Calculated properties

At the PBEsol level, BaAsBS4 (C2/m) shows a volume per atom of 24 Å3/atom.

According to optB88-vdW, MgY2Cu (P4/mmm, #123) has a volume per atom of 24 Å3/atom.

At the LDA level, ScAgCuIn (F-43m, #216) shows a volume per atom of 17 Å3/atom.

At the r2SCAN level, In2GaAlP4 (Pm, #6) shows a volume per atom of 23 Å3/atom.

At the PBEsol level, In3AlNSb3 (Amm2, #38) shows a volume per atom of 28 Å3/atom.

According to HSE06, CoBiS (Pmn21) has a volume per atom of 18 Å3/atom.

According to LDA, InHI (Immm, #71) has a volume per atom of 26 Å3/atom.

According to LDA, Zr4Se7S (Cm, #8) has a volume per atom of 24 Å3/atom.

According to optB86b-vdW, Mg2Zr2Zn (I4/mmm, #139) has a volume per atom of 20 Å3/atom.

When unstrained Li3N (P6/mmm) is measured, the volume is 11.36 Å³/atom (diffraction). At the BEEF-vdW level, lithium nitride (Pm-3m, #221) (uniaxially strained by +1% along [001]) shows a volume per atom of 15 Å3/atom.

Experimentally, ZrGe2 (Cmcm) has a volume of 17.78 Å³/atom (diffraction). According to r2SCAN, ZrGe2 (Fddd) has a volume per atom of 18 Å3/atom.

At the PBEsol level, Y2Co2In (Immm, #71) shows a volume per atom of 19 Å3/atom.